First-principles data

At the OFR2 level, InGaAl2Sb2As2 (Cm) shows a density of states N(E) averaged over approximately E_F ± 0.4 eV of 0.431 states/eV per atom.

At the DFT-LDA level, AlB3Sb3As (Pm) shows a density of states N(E) averaged over approximately E_F ± 0.4 eV of 0.108 states/eV per atom.

According to optPBE-vdW, TiCrAs2 (P-3m1) (using the CrHfAs2 cell parameters) has a density of states N(E) averaged over approximately E_F ± 0.4 eV of 0.703 states/eV per atom and a maximum atom-resolved spin moment of 2.846 μ_B.

According to DFT-LDA, MoGeO2 (C2/m) (using the MoSnO2 cell parameters) (remark: doubtful: the run may have ended in a false, metastable or unconverged electronic or spin state) has a density of states N(E) averaged over approximately E_F ± 0.4 eV of 0.838 states/eV per atom and a maximum atom-resolved spin moment of 0.000 μ_B.

At the HSE06 hybrid DFT level, PdTiZr (Cmcm) shows a density of states N(E) averaged over approximately E_F ± 0.4 eV of 0.536 states/eV per atom, a G_H of 50.21 GPa, an E_Hill of 134.3 GPa, a frequency of the highest optical mode at Γ in the computed cell of 275.5 cm^-1, a ΔH_mix relative to Zr2Pd (I4/mmm) and Ti2Pd (I4/mmm) of 41.78 meV/atom and a Poisson's ratio (Voigt–Reuss–Hill average) of 0.338.

In the lab, RuAl (Pm-3m) shows a shear modulus of 106 GPa (polycrystal, experimental column of Table 8) and a Young's modulus of 267 GPa. According to DFT (PBEsol), B2 ruthenium monoaluminide (Pm-3m) has a density of states N(E) averaged over approximately E_F ± 0.4 eV of 0.764 states/eV per atom, a G_H of 116.1 GPa, an E_Hill of 296.4 GPa, an elastic stiffness constant C11 of 342.4 GPa, an elastic stiffness constant C12 of 159.8 GPa and an elastic stiffness constant C44 of 136.4 GPa.

At the DFT (PBEsol) level, LaAg2Zn2 (Fmmm) shows a density of states N(E) averaged over approximately E_F ± 0.4 eV of 0.706 states/eV per atom.

At the MS-PBEl level, Y8Si5C (I-4) shows a density of states N(E) averaged over approximately E_F ± 0.4 eV of 0.351 states/eV per atom.

According to r2SCAN+rVV10, MnRuNiGa (I-4m2) has a density of states N(E) averaged over approximately E_F ± 0.4 eV of 0.472 states/eV per atom, a spin polarization near E_F of 71.63 % and a maximum atom-resolved spin moment of 3.502 μ_B.

At the LAK level, NaCl-type zirconium monophosphide shows a density of states N(E) averaged over approximately E_F ± 0.4 eV of 0.398 states/eV per atom.

According to HSE06 hybrid DFT, Al6NiCo3Ti2 (I4mm) (under 3 GPa) has a density of states N(E) averaged over approximately E_F ± 0.4 eV of 0.328 states/eV per atom.

At the vdW-DF-cx level, ordered Ba0.5Sr0.5MnSnSb (Amm2) shows a density of states N(E) averaged over approximately E_F ± 0.4 eV of 0.647 states/eV per atom, a spin polarization near E_F of -26.32 % and a maximum atom-resolved spin moment of 3.863 μ_B.